DFT results

lithium titanium chromium sulfide Li2TiCrS4 in P2/m, #10 by PBEsol => longitudinal speed of sound in a polycrystal 6.134 km/s, transverse speed of sound in a polycrystal 3.647 km/s, elastic Debye temperature 485.9 K
Pd4S3O in I-42m, #121 by r2SCAN => longitudinal speed of sound in a polycrystal 4.805 km/s, transverse speed of sound in a polycrystal 1.870 km/s, elastic Debye temperature 245.4 K
Co2FeSn in P4/mmm by PBEsol => longitudinal speed of sound in a polycrystal 5.240 km/s, transverse speed of sound in a polycrystal 2.612 km/s, elastic Debye temperature 372.1 K
Sr4Ir4CdInSi2 in I4mm, #107 by PBEsol => longitudinal speed of sound in a polycrystal 3.471 km/s, transverse speed of sound in a polycrystal 2.069 km/s, elastic Debye temperature 237.5 K
barium triselenide in P4/mbm, #127 by PBEsol => longitudinal speed of sound in a polycrystal 3.820 km/s, transverse speed of sound in a polycrystal 2.231 km/s, elastic Debye temperature 249.0 K
yttrium aluminum oxide Y3AlO in Pm-3m, #221 by MACE-MPA-0 (machine-learned potential) => longitudinal speed of sound in a polycrystal 5.508 km/s, transverse speed of sound in a polycrystal 3.342 km/s, elastic Debye temperature 395.1 K
Ba2Ag5BiSe5S in Cm, #8 by PBEsol => longitudinal speed of sound in a polycrystal 3.355 km/s, transverse speed of sound in a polycrystal 1.637 km/s, elastic Debye temperature 188.2 K
Pd3Al in P4/mbm by EAM (force field) (remark: doubtful) => longitudinal speed of sound in a polycrystal 4.711 km/s, transverse speed of sound in a polycrystal 2.135 km/s, elastic Debye temperature 289.6 K
silver indium selenide in P3m1, #156 by PBEsol => longitudinal speed of sound in a polycrystal 3.337 km/s, transverse speed of sound in a polycrystal 1.318 km/s, elastic Debye temperature 147.2 K [observed: AgInSe2 (I-42d): transverse speed of sound = 1.51 km/s (by ultrasonic resonance interference, on a polycrystal); AgInSe2 (chalcopyrite, I-42d): Debye temperature = 138 K (single crystal); AgInSe2 (tetragonal chalcopyrite, I-42d): longitudinal speed of sound = 3.296 km/s (ceramic, ultrasonic resonance interference)]
ZrIrBi in F-43m by PET-OMAD-S (machine-learned potential) => longitudinal speed of sound in a polycrystal 3.886 km/s, transverse speed of sound in a polycrystal 1.843 km/s, elastic Debye temperature 220.5 K
hafnium tantalum nitride HfTaN in Pmn2_1, #31 by PBEsol => longitudinal speed of sound in a polycrystal 5.429 km/s, transverse speed of sound in a polycrystal 3.133 km/s, elastic Debye temperature 430.5 K
Al4Se5S in P1, #1 by PBEsol => longitudinal speed of sound in a polycrystal 4.072 km/s, transverse speed of sound in a polycrystal 2.422 km/s, elastic Debye temperature 277.2 K
In3GaAlP5 in Imm2 by PBEsol => longitudinal speed of sound in a polycrystal 5.387 km/s, transverse speed of sound in a polycrystal 2.966 km/s, elastic Debye temperature 344.9 K
NbRhGe in F-43m by MACE-MPA-0 (machine-learned potential) => longitudinal speed of sound in a polycrystal 5.854 km/s, transverse speed of sound in a polycrystal 2.757 km/s, elastic Debye temperature 351.4 K
niobium cobalt silicide Nb2CoSi2 in Immm, #71 by PBEsol => longitudinal speed of sound in a polycrystal 7.493 km/s, transverse speed of sound in a polycrystal 4.361 km/s, elastic Debye temperature 599.6 K
magnesium rhodium boride MgRh3B in Amm2, #38 by PBEsol => longitudinal speed of sound in a polycrystal 5.703 km/s, transverse speed of sound in a polycrystal 2.747 km/s, elastic Debye temperature 390.7 K
Mg-Y-Fe compound MgYFe4 in F-43m, #216 by PET-OMat-S (machine-learned potential) => longitudinal speed of sound in a polycrystal 4.789 km/s, transverse speed of sound in a polycrystal 2.910 km/s, elastic Debye temperature 390.0 K
CoGaSn in F-43m by PET-OMAD-S (machine-learned potential) => longitudinal speed of sound in a polycrystal 4.564 km/s, transverse speed of sound in a polycrystal 2.347 km/s, elastic Debye temperature 306.0 K
Cu2AlGaTe4 in I-4 by PBEsol => longitudinal speed of sound in a polycrystal 4.019 km/s, transverse speed of sound in a polycrystal 2.138 km/s, elastic Debye temperature 237.4 K
iron gallium germanide Fe2GaGe in Fm-3m, #225 by PET-OMat-S (machine-learned potential) => longitudinal speed of sound in a polycrystal 5.527 km/s, transverse speed of sound in a polycrystal 2.825 km/s, elastic Debye temperature 411.4 K
scandium ruthenium rhodium boride ScRu2RhB2 in Cmmm, #65 by PBEsol => longitudinal speed of sound in a polycrystal 6.966 km/s, transverse speed of sound in a polycrystal 3.759 km/s, elastic Debye temperature 540.2 K
Hf-Ru-Co-Al compound HfRuCoAl in F-43m, #216 by MACE-MPA-0 (machine-learned potential) => longitudinal speed of sound in a polycrystal 5.513 km/s, transverse speed of sound in a polycrystal 3.022 km/s, elastic Debye temperature 410.7 K
Mg-La-Cu compound Mg2LaCu in F-43m, #216 by MACE-MPA-0 (machine-learned potential) => longitudinal speed of sound in a polycrystal 3.840 km/s, transverse speed of sound in a polycrystal 1.891 km/s, elastic Debye temperature 221.7 K
ZrSnPt6 in Fm-3m by PBEsol => longitudinal speed of sound in a polycrystal 4.489 km/s, transverse speed of sound in a polycrystal 2.241 km/s, elastic Debye temperature 296.9 K
titanium niobium boride TiNb3B4 in Cm, #8 by HSE06 => longitudinal speed of sound in a polycrystal 8.995 km/s, transverse speed of sound in a polycrystal 5.596 km/s, elastic Debye temperature 824.4 K
Au2AsPO8 in C2 by PBEsol => longitudinal speed of sound in a polycrystal 2.865 km/s, transverse speed of sound in a polycrystal 1.601 km/s, elastic Debye temperature 214.8 K
Ge3Si7 in Imm2, #44 by PBEsol => longitudinal speed of sound in a polycrystal 7.039 km/s, transverse speed of sound in a polycrystal 4.202 km/s, elastic Debye temperature 503.7 K
KGaGeSe2S2 in C2, #5 by HSE06 => longitudinal speed of sound in a polycrystal 3.360 km/s, transverse speed of sound in a polycrystal 1.902 km/s, elastic Debye temperature 206.6 K
zirconium aluminum boride ZrAl2B6 in R-3m, #166 by PBEsol => longitudinal speed of sound in a polycrystal 9.353 km/s, transverse speed of sound in a polycrystal 5.444 km/s, elastic Debye temperature 858.0 K
Cu-Sn compound Cu7Sn in Fm-3m, #225 by GFN1-xTB (tight binding) => longitudinal speed of sound in a polycrystal 4.141 km/s, transverse speed of sound in a polycrystal 1.973 km/s, elastic Debye temperature 274.1 K
V4CrMo5 in Amm2 by PBEsol => longitudinal speed of sound in a polycrystal 6.504 km/s, transverse speed of sound in a polycrystal 3.249 km/s, elastic Debye temperature 451.5 K
calcium palladium platinum hydride Ca2PdPtH8 in C2/m, #12 by PBEsol => longitudinal speed of sound in a polycrystal 3.743 km/s, transverse speed of sound in a polycrystal 1.897 km/s, elastic Debye temperature 290.4 K